DFT results

crystal  space group  case  method  remark  result  expt.
Pd4SnSb  P4mm  on the lattice of Ag4SnSb  HSE06 hybrid DFT  -  density of states within about 0.2 eV of the Fermi level 0.351 states/eV per atom  -
TlPdY  P-62m, hexagonal  -  DFT (PBEsol)  -  density of states within about 0.2 eV of the Fermi level 0.678 states/eV per atom  -
In7GaSe4S4  P3m1  -  r2SCAN+D3(BJ)  -  calculated smallest direct gap 0.982 eV  -
Al3Mn3SiGe2  Fmm2, orthorhombic  -  MACE-MPA-0 (machine-learned potential)  -  volume 12.6 Å³ per atom  -
aluminum telluride  I41md, tetragonal  -  PET-OMAD-S (machine-learned potential)  -  shear modulus (Hill average) 8.46 GPa; Young's modulus (Hill average) 21.77 GPa; elastic constant C11 45.63 GPa; elastic constant C12 8.45 GPa; elastic constant C13 6.08 GPa; elastic constant C33 26.14 GPa  -
MnTiF6  P-1  -  r2SCAN meta-GGA  -  largest spin moment on one atom 4.392 μB  -
carbon dioxide  C2/c, monoclinic  external pressure of 3 GPa  r2SCAN meta-GGA  -  hole mass (harmonic mean over directions) 2.759 m_e  -
Zn4O3S  I-42m, tetragonal  -  r2SCAN meta-GGA  -  hole mass (harmonic mean over directions) 0.483 m_e  -
Ti2FeSi2  P4/mbm, tetragonal  -  DFT (PBEsol)  -  density of states within about 0.2 eV of the Fermi level 0.619 states/eV per atom; spin polarisation near the Fermi level -11.69 %; largest spin moment on one atom 0.907 μB; magnetocrystalline anisotropy (positive for an easy axis) -0.012 meV/atom; magnetocrystalline anisotropy per volume (positive for an easy axis) -0.141 MJ/m³; orbital moment of the most magnetic element 0.015 μB  -
SnAuRhTi  F-43m, cubic  at the lattice parameters of TiRhCuSn  TASK  -  density of states within about 0.2 eV of the Fermi level 0.594 states/eV per atom; mean Fermi velocity 3.917 10⁵ m/s  -
Ga3N2Sb  R32, rhombohedral  -  r2SCAN+rVV10  -  hole mass (harmonic mean over directions) 1.777 m_e  -
Zr3LiO6  Cm, monoclinic  -  DFT (PBEsol)  -  calculated band gap 0.00 eV  -
HfMn4Zn  F-43m  -  PET-OMat-S (machine-learned potential)  -  formation energy -0.10 eV per atom  -
InScY2Na4Te8  C2/m, monoclinic  -  DFT-LDA  doubtful: it includes the strain energy of another functional's geometry  formation energy -1.06 eV per atom  -
Al2FeV3C2  P3m1, trigonal  -  PBEsol+DMFT  -  largest lasting moment of a d shell in the paramagnet 0.959 μB; largest instantaneous moment of a d shell 1.917 μB; mass enhancement of the quasiparticles 1.860  -
Pb3ZrPd2  Fmm2, orthorhombic  -  PET-OMAD-S (machine-learned potential)  without LO-TO splitting  highest zone-center phonon 164 cm⁻¹  -
CsAuBr2  P4/nmm  -  DFT (PBEsol)  -  electron effective mass 0.19 electron masses  -
C6H6BIO2  P-1, triclinic  external pressure of 1.5 GPa  r2SCAN+D3(BJ)  -  electron effective mass 1.73 electron masses  -
ditantalum boride  I4/mcm, tetragonal  under uniaxial strain of +1.5% in the [100] direction  r2SCAN meta-GGA  -  volume 13.7 Å³ per atom  unstrained Ta2B (I4/mcm): volume 13.56 Å³/atom (diffraction)
Hf3TiIr6  Amm2  -  SG4  -  volume 16.1 Å³ per atom  -
TaPdTe4  Cm  -  DFT-LDA  -  density of states within about 0.2 eV of the Fermi level 0.559 states/eV per atom  -
NbPd2  Immm  at 3 GPa  DFT (PBEsol)  -  volume 15.1 Å³ per atom  -
indium disilicate  P21/m, monoclinic  under uniaxial strain of +1.5% in the [100] direction  r2SCAN meta-GGA  -  electron effective mass 0.34 electron masses  -
Ni2Pt2CoMn  P2/m, monoclinic  -  PBEsol+SOC  -  density of states within about 0.2 eV of the Fermi level 1.224 states/eV per atom; largest spin moment on one atom 3.191 μB; largest orbital moment on one atom, in size 0.047 μB  -
Ti4C2PSe  P-6m2, hexagonal  -  HSE06 hybrid DFT  -  density of states within about 0.2 eV of the Fermi level 0.286 states/eV per atom; shear modulus (Hill average) 145.8 GPa; Young's modulus (Hill average) 350.3 GPa; elastic constant C11 355.1 GPa; elastic constant C12 97.60 GPa; elastic constant C13 115.8 GPa  -
Bi2SnGa9  P4/mmm, tetragonal  -  DFT (PBEsol)  -  formation energy 0.07 eV per atom  -
Ti5Te4  I4/m  -2% uniaxial strain along [110]  DFT (PBEsol)  -  volume 20.5 Å³ per atom  unstrained Ti5Te4 (I4/m): volume 21.65 Å³/atom (diffraction)
ZrTaHf  P3m1, trigonal  -  DFT (PBEsol)  -  volume 20.2 Å³ per atom  -
CaCd3O4  Cmmm, orthorhombic  ε_biax = +1% in the (001) plane  HSE06 hybrid DFT  -  calculated band gap 1.54 eV  -
Sc2Si4O11  P-1  -1.6% uniaxial strain along [100]  rev-vdW-DF2  doubtful  hole mass (harmonic mean over directions) 5.896 m_e  -
NiRbO6I  P312, trigonal  -  DD-RSH-CAM  -  calculated band gap 4.70 eV  -
Cs2CaZn2S4  C2/m  on the lattice of Cs2CaCd2S4  DFT (PBEsol)  -  bulk modulus 19 GPa  -